rhombohedral SrCu2Ga in R-3m, #166; r2SCAN; rms group velocity of electrons at the Fermi energy: 7.50 10⁵ m/s; plasma frequency for light polarized along a: 6.87 eV; b-axis plasma energy ħω_p: 6.87 eV; c-axis plasma energy ħω_p: 2.39 eV
CsCl-type NdMg; r2SCAN+rVV10; mass density: 4.80 g/cm³; decomposition energy ΔEd (compound minus competing phases): -15 meV/atom; DOS(EF): 1.05 per eV per atom
alpha-Ga4GeO8 in C2/m, temperature: 300, grain: 20; Boltzmann equation in PET-MAD, on a structure that the potential relaxed and DFT didn't; average κL at 300 K (MLIP, BTE): 14.97 W m⁻¹ K⁻¹; lattice thermal conductivity along the most conductive direction at 300 K from the Boltzmann transport equation with a machine-learned potential: 22.27 W m⁻¹ K⁻¹; lattice thermal conductivity along the least conductive direction at 300 K (BTE, machine-learned potential): 8.90 W m⁻¹ K⁻¹; κL anisotropy (max/min) at 300 K from the phonon BTE with an ML potential: 2.50; mean lattice contribution to the thermal conductivity at 300 K with all elements monoisotopic (Boltzmann equation, machine-learnt potential): 15.15 W m⁻¹ K⁻¹; average phonon linewidth-to-frequency ratio at 300 K from the Boltzmann transport equation with a machine-learned interatomic potential: 1.43 %
hexagonal Y3PdAl3Ge2 in P-62m, #189; linear response in r2SCAN; λ: 0.46
monoclinic AlNbO4; r2SCAN; enthalpy of formation: -3.09 eV/atom
tetragonal Mn5FeCo4 in P4/mmm, #123; r2SCAN; cell volume per atom: 11.9 A^3/atom
cubic V6PdGa in Pm-3, #200, nonmagnetic calculation; r2SCAN; enthalpy of formation: -0.19 eV/atom
tetragonal Pd5CdP in P4/mmm, #123; r2SCAN, from the Fermi surface; direction-averaged plasma frequency: 4.54 eV
hexagonal AgZn5 in P-62m, #189, wavelength: 1064, thickness: 10; PBEsol, for the best-conducting or the mean polarisation; lowest plasmon energy for the most conductive or the average polarisation: 11.54 eV
monoclinic Mg3In2S6 in C2/m, #12; r2SCAN; computed band gap: 1.75 eV
Ag3Sb in Fm-3m; r2SCAN; enthalpy of formation: 0.11 eV/atom; vs lab value: Ag3Sb (Pmm2): formation enthalpy -0.5199 kJ/mol (powder, EMF)
tetragonal Sr2Au2Sn in P4/mbm, #127; r2SCAN+rVV10; signed spin polarisation of the current (majority +, minority −): 0.00 %; rms group velocity of electrons at the Fermi energy: 7.48 10⁵ m/s; lowest plasma frequency ωp along any direction: 4.03 eV; ρλ product: 19.7 10⁻¹⁶ Ω m²; resistivity–mean free path product along the most favorable axis: 14.3 10⁻¹⁶ Ω m²; resistivity scaling figure of merit ρ0 × λ (worst axis): 24.4 10⁻¹⁶ Ω m²